Simulation summary

Q: What does SevenNet-l3i5+D3(BJ) (machine-learned potential) give for natrite (soda ash)?
A: The formation energy is -1.8 eV per atom.
As measured, Na2CO3 (C2/m) has a formation enthalpy of -1131 kJ/mol (298 K).

Q: What does DFT (PBE) give for BiTe3 (R3m)?
A: The density of states within about 0.2 eV of the Fermi level is 0.688 states/eV per atom and the mean Fermi velocity is 7.118 10⁵ m/s.

Task: estimate the HSE06 hybrid DFT result for BaMnAsCl (Cm) (+3.6% biaxial strain in the (001) plane, other dimensions held).
Answer: theoretical band gap 2.0 eV

Task: estimate the PET-OMat-S (machine-learned potential) result for Co8NbTi3 (R3m).
Answer: formation energy -0.3 eV per atom

Q: What does DFT (PBE) give for MgAl2ZrO6 (R32)?
A: The lattice constant a is 5.147 Å, the lattice constant c is 12.65 Å, the density is 4.557 g/cm³ and the mean distance to the nearest neighbour is 1.924 Å.

Q: What does PBE+D3(BJ) give for LiC (Immm) (uniaxial [001] strain of +3%)?
A: The volume is 11 Å³ per atom.
Measurements on unstrained LiC (Immm) find a volume of 11.99 Å³/atom (diffraction).

Q: What does DFT (PBE) give for tetragonal lead titanium oxide (+1.6% (001) biaxial strain, out-of-plane dimension fixed) (remark: doubtful: it relaxed to a cell whose proportions differ from the given one's by over 8%)?
A: The energy relative to the unstrained cell is 5.490 meV/atom and the mean in-plane stress, positive in tension is 3.745 GPa.

Q: What does PET-OMat-S (machine-learned potential) give for NiCo3Fe4 (P4/mmm) (+2.25% shear deformation between [100] and [001])?
A: The energy relative to the unstrained cell is 2.001 meV/atom and the shear stress is 2.494 GPa.

Task: estimate the SCAN result for ordered Sr0.5Ba0.5ZrO3 (Pmm2).
Answer: theoretical band gap 3.8 eV

Task: estimate the DFT (PBE) result for TiTa2N3 (P-6) (lattice parameters set to Ta2VN3 values).
Answer: density of states within about 0.2 eV of the Fermi level 0.244 states/eV per atom

Q: What does PET-OMat-S (machine-learned potential) give for CoPt2Ni (Cmmm) (+1% biaxial strain in the (010) plane)?
A: The volume is 13 Å³ per atom.

Task: estimate the PBE+D3(BJ) result for ordered Mo0.5W0.5Se1.75Te0.25 (P3m1).
Answer: hole mass (harmonic mean over directions) 1.234 m_e

Q: What does DFT-LDA give for rhombohedral molybdenum(IV) sulfide?
A: The shear modulus (Hill average) is 48.41 GPa, the Young's modulus (Hill average) is 117.2 GPa, the elastic constant C11 is 248.7 GPa, the elastic constant C12 is 64.35 GPa and the elastic constant C13 is 19.59 GPa.
As measured, MoS2 (phase not stated) has a Young's modulus of 270 GPa (single and few-layer).

Q: What does DFT (PBEsol) give for RuHfPb2O6 (I4mm) (lattice parameters set to Pb2HfZrO6 values)?
A: The magnetic moment is 0.2 μB per atom.

Task: estimate the rSCAN result for MgC2 (magnesium dicarbide) (I4/mmm).
Answer: theoretical smallest direct gap 3.836 eV

Task: estimate the DFT (PBE) result for ordered ZnSe0.5Te0.5 (P3m1) (+1.5% shear deformation between [11-20] and [1-100]).
Answer: energy relative to the unstrained cell 0.426 meV/atom and shear stress 0.347 GPa

Q: What does revTPSS give for NiCoRu2Si8 (Cm) (-3% uniaxial deformation along [001], cell otherwise fixed)?
A: The density of states within about 0.4 eV of the Fermi level is 0.276 states/eV per atom.

Q: What does DFT (PBEsol) give for chalcopyrite silver indium diselenide (+2% (001) biaxial strain, out-of-plane dimension fixed)?
A: The lowest optical phonon at the zone centre (negative if imaginary) is 32.39 cm⁻¹.

Task: estimate the SevenNet-0 (machine-learned potential) result for AgNiAu2 (F-43m) (under 10 GPa pressure).
Answer: volume 15 Å³ per atom

Q: What does rev-vdW-DF2 give for ordered ZrS1.5Te0.5 (Pmn21) (-3% (010) biaxial strain, out-of-plane dimension fixed)?
A: The mean distance to the nearest neighbour is 2.561 Å, the shortest distance from Te to its first shell of neighbours is 2.851 Å and the longest distance from Te to its first shell of neighbours is 2.952 Å.

Q: What does DFT-LDA give for Hf2CaO5 (Cmcm) (under biaxial strain of +0.75% in the (001) plane)?
A: The electron effective mass is 1.80 electron masses.

Task: estimate the PET-OMat-S (machine-learned potential) result for wurtzite MnTe (P63mc) (at 3 GPa).
Answer: enthalpy relative to the zinc blende structure -5.02 meV/atom

Q: What does DFT (PBE) give for Ag2I3 (R-3c) (under 8 GPa pressure)?
A: The lattice constant a is 6.873 Å, the lattice constant c is 19.97 Å, the density is 7.273 g/cm³ and the mean distance to the nearest neighbour is 2.875 Å.

Task: estimate the r2SCAN+D3(BJ) result for BiIr2NbS8 (Pmn21) (+2% biaxial strain in the (001) plane).
Answer: longest distance from S to its first shell of neighbours 2.678 Å and strain normal to the (001) plane -1.911 %

Task: estimate the WC result for WC-type vanadium mononitride (uniaxial [1-100] strain of +2%).
Answer: density of states within about 0.2 eV of the Fermi level 0.153 states/eV per atom

Task: estimate the DFT (PBEsol) result for AlIn2N3 (P63mc).
Answer: volume 14 Å³ per atom

Q: What does GFN1-xTB (tight binding) give for titania-II (uniaxial [001] strain of +0.5%)?
A: The theoretical band gap is 2.0 eV.
When TiO2 (Pbcn) is measured, the band gap is 3.18 eV (powder, nanostructure, valence-loss EELS and UV-VIS diffuse reflectance).

Q: What does r2SCAN meta-GGA give for Au9HgSn2 (C2) (+3% biaxial strain in the (001) plane)?
A: The longest distance from Sn to its first shell of neighbours is 3.427 Å and the strain normal to the (001) plane is -3.682 %.

Task: estimate the MACE-MPA-0 (machine-learned potential) result for NiMo3 (Pm-3m) (lattice parameters set to Fe3Ni values).
Answer: bulk modulus 602 GPa

Q: What does DFT (PBEsol) give for B2 FeCo?
A: The volume is 11 Å³ per atom.
Experiment gives FeCo (Pm-3m) a volume of 11.66 Å³/atom (diffraction).

Task: estimate the DFT (PBEsol) result for a sheet of Al3Se2S (remark: doubtful).
Answer: ionization energy 5.6 eV

Task: estimate the PET-OMat-S (machine-learned potential) result for NbYC2 (R-3m).
Answer: formation energy -0.5 eV per atom